Computed values

A two-dimensional crystal of ordered GeSe₀.₂₅S₀.₇₅ was studied in DFT (PBE), where its VBM depth below vacuum equals 4.80 eV.
Within LAK, orthorhombic ordered Cd₀.₄Hg₀.₆Se₀.₂Te₀.₈ (#44) is found to have a computed lowest direct bandgap of 0.150 eV.
Within MACE-MPA-0+D3(BJ) (machine-learned potential), a neutral vacancy on the As sublattice (V_{As}) in skutterudite CoAs₃ (Co-rich limit, 32-atom supercell) is found to have a defect formation energy of 2.34 eV.
ilmenite-type MgGeO₃(0001) surface (#148) (9.2 Å thick film) was studied in DFT (LDA), where its computed band gap Eg equals 3.80 eV. Measurements on bulk MgGeO3 (Pbca) find an optical gap of 5.68 eV (polycrystal, 295 K, diffuse reflectance).
Within DFT (LDA), Sn substituting for In (Sn_{In}) (6-fold site) in trigonal Ni₂In₃ (#164) (1 of 18 replaced) is found to have a density of electronic states g(E) within roughly 0.4 eV on either side of the Fermi level of 0.356 states/eV per atom.
Within RPBE, orthorhombic NbW₂(010) surface (#65) (6.8 Å thick film) (remark: doubtful: it includes the strain energy of another functional's geometry) is found to have a surface energy γ of 2.84 J/m^2.
Fe substituting for Mn (Fe_{Mn}) in β-Mn₂V₂O₇ (#12) (1 of 6 replaced) was studied in DFT (PBE) (remark: not the ground state; doubtful: the moment doesn't fit the electron count, so bands are partly filled on this k-mesh), where its net spin magnetisation per cell equals 29.16 Bohr magnetons and its largest atomic spin magnetic moment equals 3.823 Bohr magnetons.
A two-dimensional crystal of rhombohedral Cr₂F₃Cl₃ (#146) (1-layer slab) was studied in LDA+U (remark: doubtful), where its E_vac − E_CBM equals 5.03 eV.
The (100) surface of SnSi (Pmma) (8.6 Å film, hydrogen-capped) was studied in PET-OMat-S (machine-learned potential), where its surface formation energy with respect to the bulk and H₂ molecules equals 0.178 J/m^2.
trigonal CaZrO₃ (#156) was studied in MACE-MPA-0 (machine-learned potential), where its lowest ω_opt(Γ) (< 0 if imaginary) equals 154.2 1/cm.
Within DFT (PBEsol), the (11-20) surface of Tl3AsSe3 (R3m) (14.6 Å film) is found to have a VBM depth below vacuum of 4.63 eV.
Within DFT (PBE), triclinic HfGeSi₂N₄O₂ (#1) is found to have a formation energy from the elements of -1.33 eV per atom.